DFT results

Calculations on Cs2NaScCl6 double perovskite (Fm-3m) with LDA yield a V/N of 26.4 Å³/atom. Calculations on intermetallic Cr4Al23 (#194) with SevenNet-0 (machine-learned potential) yield a V/N of 15.7 Å³/atom. With mBEEF, we obtain for intermetallic NiAgCuAl (#47) (biaxial ε_∥ = +2%, (001) plane) a V/N of 13.2 Å³/atom. With r2SCAN+D3(BJ), we obtain for C2H6Br5SeTa (#36) a V/N of 19.8 Å³/atom. Calculations on the cadmium tin oxide Cd2SnO4 (#12) with MACE-MPA-0 (machine-learned potential) yield a V/N of 14.0 Å³/atom. Experiment gives Cd2SnO4 (Pbam) a volume of 12.51 Å³/atom (diffraction). With PBE+U, we obtain for the sodium chromium oxide Na4Cr2O5 (#70) a V/N of 12.7 Å³/atom. Calculations on intermetallic IrCo (#141) with PBEsol yield a V/N of 12.2 Å³/atom. With PBEsol, we obtain for TiCo4Ge3 (I4/mmm) (at 9 GPa) a V/N of 11.4 Å³/atom. With revTPSS, we obtain for GaAlAs2 (R3m) a V/N of 22.9 Å³/atom. With SevenNet-0 (machine-learned potential), we obtain for the strontium tungsten sulfide Sr3WS6 (#12) a V/N of 25.8 Å³/atom. With PBEsol, we obtain for the thallium copper zirconium selenide Tl2Cu2ZrSe4 (#12) a V/N of 22.5 Å³/atom. Calculations on the barium magnesium tungsten oxide Ba2MgWO6 (#123) (ordered P4/mmm structure with 67% unlike-atom pairs) with TM yield a V/N of 13.5 Å³/atom. As measured, Ba2MgWO6 (Fm-3m) has a volume of 13.32 Å³/atom (diffraction). With r2SCAN, we obtain for Sc3BN4 (#187) a V/N of 12.5 Å³/atom. Calculations on intermetallic CoNi2 (#12) (ε_[010] = -2%, uniaxial) with PBEsol yield a V/N of 10.3 Å³/atom. Calculations on K4F3Br (#47) with SevenNet-l3i5 (machine-learned potential) yield a V/N of 24.9 Å³/atom. Calculations on the lithium hafnium iridium silicide LiHfIrSi (#216) with SCAN+rVV10 yield a V/N of 14.1 Å³/atom. Calculations on Pd8SbP2 (#12) with PET-OMat-S (machine-learned potential) yield a V/N of 15.7 Å³/atom. Calculations on TiMnV4Mo2 (Pmmn) (-2.4% biaxial strain in the (001) plane) with PBEsol yield a V/N of 13.3 Å³/atom. With HSE06, we obtain for intermetallic LiNbFeSn (#216) (biaxial ε_∥ = +1%, (001) plane) a V/N of 14.2 Å³/atom. Calculations on HfPtS3Te (P3m1) with r2SCAN+rVV10 yield a V/N of 22.9 Å³/atom. Calculations on PbGe3SSe3 (Cm) (-2.25% uniaxial strain along [010]) with r2SCAN+rVV10 yield a V/N of 24.0 Å³/atom. Calculations on the lanthanum silver tungsten oxide LaAgW2O8 (#82) with PBEsol yield a V/N of 13.7 Å³/atom. Calculations on Pb3Be3S2Se4 (#8) (ε_[010] = +1.5%, uniaxial) with r2SCAN yield a V/N of 25.4 Å³/atom. With LDA, we obtain for Si (Ia-3) a V/N of 17.7 Å³/atom. Experimentally, it has a volume of 18.26 Å³/atom (diffraction). Calculations on intermetallic Sr2AgAuBi2 (#115) (ε_[100] = -1%, uniaxial) with PET-OMat-S (machine-learned potential) yield a V/N of 31.0 Å³/atom. With SevenNet-l3i5 (machine-learned potential), we obtain for the zinc aluminum oxide Zn2AlO4 (#139) a V/N of 10.3 Å³/atom. Calculations on intermetallic Au3Pd (#139) with SevenNet-0 (machine-learned potential) yield a V/N of 17.4 Å³/atom. With PET-OMAD-S+D3(BJ) (machine-learned potential), we obtain for S (#15) (at 2 GPa) (remark: doubtful: it relaxed to a cell whose proportions differ from the given one's by over 8%) a V/N of 19.9 Å³/atom. When S (Fddd) at ambient pressure is measured, the volume is 25.78 Å³/atom (diffraction). With PET-OMat-S (machine-learned potential), we obtain for Cd2AuZn3 (R-3m) a V/N of 17.8 Å³/atom. With r2SCAN+rVV10, we obtain for C6Al2Cl10N2Te4 (P-1) a V/N of 24.5 Å³/atom. With r2SCAN, we obtain for Cu2HgSiSeTe3 (#8) (ordered Cm structure with 67% unlike-atom pairs) a V/N of 26.6 Å³/atom. Calculations on C26H28N4O2 (#14) with r2SCAN+D3(BJ) yield a V/N of 8.8 Å³/atom. When it is measured, the volume is 9.32 Å³/atom (243 K, diffraction).